DFT results

- LaYCuZn (F-43m): DFT (LDA) electronic DOS in a window of about ±0.2 eV centered on the Fermi energy 1.012 states/eV per atom, Fermi-surface average of vF 3.157 10⁵ m/s
- In3Al2SbAs4 (R3m): PET-MAD-S 1.6 (machine-learned potential) mean atomic volume 27.3 A^3/atom
- Na2CN2 (disodium cyanamide) (C2/m): DFT-HSE06 mean atomic volume 13.1 A^3/atom
- K2CaSnS4 (P2/m): DFT-HSE06 calculated energy gap 1.55 eV
- ScGeS (P4/nmm): r²SCAN+SOC calculated energy gap 0.00 eV
- α-PbO2-type SnO2 (Pbcn): rev-vdW-DF2 mean atomic volume 12.5 A^3/atom; vs experiment: SnO2 (P42/mnm): volume 11.97 Å³/atom (diffraction)
- RbLaS2 (R3m), keeping the CsLaS2 lattice: r²SCANh calculated minimum direct band gap 3.953 eV
- Cs2YbCl4 (I4/mmm), +1.5% (001) biaxial strain: DFT-r2SCAN wavenumber of the lowest-lying optical phonon at the Brillouin zone centre (negative if imaginary) 35.83 1/cm
- HfAuCl6 (P-1): DFT (LDA) mean atomic volume 22.8 A^3/atom
- Cd2Hg4STe5 (P3m1): DFT-PBEsol calculated energy gap 0.00 eV
- In2Ga4As3Sb3 (P3m1): PET-OMat-S (machine-learned potential) (remark: without LO-TO splitting) top zone-centre optical mode 241 1/cm
- rocksalt titanium nitride: DFT-PBEsol ρ(300 K) 14.1 micro-ohm cm; vs experiment: resistivity 21.7 μΩ cm (bulk)
- Ga4N3P (Pm): DFT-r2SCAN mean atomic volume 13.3 A^3/atom
- Cd4S3Te (Cm), uniaxial [100] strain of -0.5%: DFT (LDA) mean atomic volume 26.5 A^3/atom
- GeSi3O8 (Cmmm): PET-OMAD-S (machine-learned potential) (remark: without LO-TO splitting) top zone-centre optical mode 888 1/cm
- Li2SnGeSe3S (Cm), -1.6% biaxial strain in the (100) plane: BEEF-vdW E_strain 3.003 meV per atom, avg. in-plane stress (+ = tension) -1.149 GPa
- Rb2HfF4Cl2 (C2/m): DFT-PBEsol (remark: without LO-TO splitting) top zone-centre optical mode 563 1/cm
- Cd2Hg2ZnSe5 (R3m), +2.4% biaxial strain in the (10-10) plane, other dimensions held: Stillinger-Weber (force field) (remark: without LO-TO splitting) top zone-centre optical mode 295 1/cm
- Cs2SrH4 (I4/mmm): DFT-PBEsol ΔEf -0.35 eV atom⁻¹
- LaYLuAlO6 (R3): SevenNet-l3i5 (machine-learned potential) ΔEf -3.37 eV atom⁻¹
- TaCu2Zn3 (P4/mmm): PET-OMat-S (machine-learned potential) (remark: without LO-TO splitting) top zone-centre optical mode 210 1/cm
- Al3P2As (P63mc): GFN1-xTB (tight binding) bulk modulus 69 GPa
- VRhSb (F-43m), at 2.5 GPa: DFT (LDA) net magnetization 0.33 μB/atom
- NbIr3 (P63/mmc): DFT-PBEsol ΔEf -0.63 eV atom⁻¹
- Zr4CdGa (I422): DFT (LDA) (remark: doubtful: it includes the strain energy of another functional's geometry) ΔEf -0.23 eV atom⁻¹
- Hg4SSe3 (P-4m2): PET-OMAD-S (machine-learned potential) wavenumber of the lowest-lying optical phonon at the Brillouin zone centre (negative if imaginary) 12.88 1/cm
- Cu2Al (I4/mmm), on the lattice of Au2Al: optB88-vdW wavenumber of the lowest-lying optical phonon at the Brillouin zone centre (negative if imaginary) 80.86 1/cm
- B27 titanium monosilicide: DFT-r2SCAN mean atomic volume 14.7 A^3/atom
- Na2CdZnP2 (P-6m2): DFT-PBEsol C33 29.94 GPa, C44 15.70 GPa, Poisson's ratio (Voigt–Reuss–Hill average) 0.253, vL (polycrystal) 4.355 km/s, aggregate shear-wave velocity VS 2.506 km/s, θD^el 299.5 K
- CsKIn2O2 (Cm): r²SCAN+D3(BJ) harmonic average of the effective mass of holes over crystal directions 1.155 m_0
- HgZn3TeS3 (Cm): DFT-HSE06 theoretical density 5.475 g/cm³, mean nearest-neighbour distance 2.408 Å, unit-cell edge length a 15.02 Å, lattice constant b 4.043 Å, lattice constant c 7.004 Å, β (conventional cell) 117.7 degrees
- TaGe2 (tantalum digermanide) (P6222), under +0.75% shear between [0001] and [1-100]: DFT-HSE06 calculated energy gap 0.00 eV; vs experiment: unstrained TaGe2 (C40, P6222): band gap 0 eV (a metal, no gap)